Computed values

Cd5HgTe6 [R3]; HSE06 hybrid DFT; calculated largest spacing between adjacent energy levels near the Fermi level 1.234 eV; calculated gap between the highest occupied and lowest unoccupied levels 1.234 eV
NaAgV$_{2}$O$_{4}$F$_{4}$ [P2/c, No. 13], point defect Mo$_{V}$, 1 in every 8 substituted; HSE06 hybrid DFT; calculated largest spacing between adjacent energy levels near the Fermi level 2.666 eV; calculated gap between the highest occupied and lowest unoccupied levels 2.666 eV; total spin magnetic moment of the cell 1 μ_B; maximum site-projected spin moment 0.780 μ_B
Ta$_{2}$RuNiSi$_{2}$ [R3m, No. 160]; HSE06 hybrid DFT; calculated largest spacing between adjacent energy levels near the Fermi level 1.268 eV; calculated gap between the highest occupied and lowest unoccupied levels 1.268 eV
Mg$_{2}$Cd$_{4}$S$_{3}$Se$_{3}$ [P3m1, No. 156], neutral point defect V$_{Se}$ (next to 1 Cd and 3 Mg), 48-atom supercell; r2SCAN meta-GGA; calculated largest spacing between adjacent energy levels near the Fermi level 1.443 eV; calculated gap between the highest occupied and lowest unoccupied levels 1.443 eV
CsNO$_{2}$ [P3$_{1}$21, No. 152], point defect Ge$_{N}$, with 16.7% germanium; r2SCAN meta-GGA; calculated largest spacing between adjacent energy levels near the Fermi level 1.291 eV; calculated gap between the highest occupied and lowest unoccupied levels 1.291 eV
KLa$_{2}$TaO$_{6}$ [C2/m, No. 12], point defect S$_{O}$ (site 1 of 4), 1 in every 24 substituted; r²SCAN0; calculated largest spacing between adjacent energy levels near the Fermi level 5.386 eV; calculated gap between the highest occupied and lowest unoccupied levels 5.386 eV
RbKCd$_{2}$As$_{2}$ [P4mm, No. 99], neutral point defect V$_{K}$, 24-atom supercell; HSE06 hybrid DFT; calculated largest spacing between adjacent energy levels near the Fermi level 0.842 eV; calculated gap between the highest occupied and lowest unoccupied levels 0.000 eV
Al7P5As2 [R3m]; HSE06 hybrid DFT; calculated largest spacing between adjacent energy levels near the Fermi level 1.907 eV; calculated gap between the highest occupied and lowest unoccupied levels 1.907 eV
WMoS$_{4}$ [P$\bar{6}$m2, No. 187], point defect Te$_{S}$ (next to 3 Mo), 1 in every 16 substituted; GFN1-xTB (tight binding) (remark: doubtful: it relaxed to a cell whose proportions differ from the given one's by over 8%); calculated largest spacing between adjacent energy levels near the Fermi level 1.201 eV; calculated gap between the highest occupied and lowest unoccupied levels 1.201 eV [measured: undoped WMoS4 (alloy, P63/mmc): band gap = 1.4 eV (photoluminescence at ambient conditions)]
tetragonal zircon BiVO$_{4}$ [I4$_{1}$/amd, No. 141]; DD-PBE0; calculated largest spacing between adjacent energy levels near the Fermi level 3.980 eV; calculated gap between the highest occupied and lowest unoccupied levels 3.980 eV
BaCaHf$_{2}$O$_{6}$ [Imm2, No. 44]; HSE06 hybrid DFT; calculated largest spacing between adjacent energy levels near the Fermi level 5.698 eV; calculated gap between the highest occupied and lowest unoccupied levels 5.698 eV
SiO$_{2}$ [P1, No. 1], point defect S$_{O}$ (site 8 of 8), 1 in every 40 substituted; GW (G0W0@r²SCAN); calculated largest spacing between adjacent energy levels near the Fermi level 8.239 eV; calculated gap between the highest occupied and lowest unoccupied levels 8.239 eV [measured: undoped SiO2 (phase not stated): band gap = 9.0 eV (indirect)]
Sb$_{2}$Se$_{2}$Te [R$\bar{3}$m, No. 166], vanadium replacing Sb, 1 in every 14 substituted; HSE06 hybrid DFT; calculated largest spacing between adjacent energy levels near the Fermi level 0.626 eV; calculated gap between the highest occupied and lowest unoccupied levels 0.072 eV; total spin magnetic moment of the cell 2 μ_B; maximum site-projected spin moment 2.439 μ_B
ZnMnSiO$_{5}$ [P$\bar{1}$, No. 2], neutral point defect Mn$_{Zn}$, 32-atom supercell; HSE06 hybrid DFT (remark: not the ground state); calculated largest spacing between adjacent energy levels near the Fermi level 2.122 eV; calculated gap between the highest occupied and lowest unoccupied levels 2.122 eV; total spin magnetic moment of the cell 17 μ_B; maximum site-projected spin moment 4.253 μ_B
K3Ag3Sb2 [R-3m], neutral Sb vacancy, 32-atom cell; r2SCAN meta-GGA; calculated largest spacing between adjacent energy levels near the Fermi level 1.202 eV; calculated gap between the highest occupied and lowest unoccupied levels 0.000 eV
Ga$_{6}$PAs$_{5}$ [C2, No. 5], neutral point defect Cu$_{i}$, 36-atom supercell; HSE06 hybrid DFT; calculated largest spacing between adjacent energy levels near the Fermi level 1.419 eV; calculated gap between the highest occupied and lowest unoccupied levels 0.000 eV
InAl$_{3}$As$_{3}$Sb [Pm, No. 6], point defect Be$_{Al}$ (next to 4 As), 1 in every 12 substituted; HSE06 hybrid DFT; calculated largest spacing between adjacent energy levels near the Fermi level 1.357 eV; calculated gap between the highest occupied and lowest unoccupied levels 0.000 eV
La$_{2}$Hf$_{3}$O$_{9}$ [I23, No. 197], neutral point defect V$_{O}$ (site 2 of 2), 28-atom supercell; DFT (PBEsol); calculated largest spacing between adjacent energy levels near the Fermi level 2.341 eV; calculated gap between the highest occupied and lowest unoccupied levels 0.497 eV
SrCa$_{2}$TeO$_{6}$ [R$\bar{3}$, No. 148]; r2SCAN meta-GGA; calculated largest spacing between adjacent energy levels near the Fermi level 4.118 eV; calculated gap between the highest occupied and lowest unoccupied levels 4.118 eV
Na$_{5}$CuO$_{2}$Te [P4/mmm, No. 123], neutral point defect V$_{Na}$ (14-fold site), 36-atom supercell; DD-RSH-CAM (remark: doubtful: the run may have ended in a false, metastable or unconverged electronic or spin state); calculated largest spacing between adjacent energy levels near the Fermi level 3.029 eV; calculated gap between the highest occupied and lowest unoccupied levels 0.000 eV; maximum site-projected spin moment 0.368 μ_B
Cd6HgS4Se3 [R3m], neutral S interstitial, 42-atom cell; HISS; calculated largest spacing between adjacent energy levels near the Fermi level 1.671 eV; calculated gap between the highest occupied and lowest unoccupied levels 1.671 eV
NaH$_{4}$O$_{2}$I [P$\bar{1}$, No. 2]; DD-RSH-CAM; calculated largest spacing between adjacent energy levels near the Fermi level 6.784 eV; calculated gap between the highest occupied and lowest unoccupied levels 6.784 eV
La$_{2}$MoO$_{6}$ [I4$_{1}$/acd, No. 142], point defect Pt$_{Mo}$, 1 in every 4 substituted; HSE06 hybrid DFT (remark: doubtful); calculated largest spacing between adjacent energy levels near the Fermi level 1.544 eV [measured: La2MoO6 (I41/acd): optical gap = 3.65 eV (at an unstated temperature, by reflection spectroscopy, on a powder)]
Ca2SnSe4 [Cmmm], neutral Sn interstitial, 28-atom cell; r²SCAN+rVV10; calculated largest spacing between adjacent energy levels near the Fermi level 0.593 eV; calculated gap between the highest occupied and lowest unoccupied levels 0.000 eV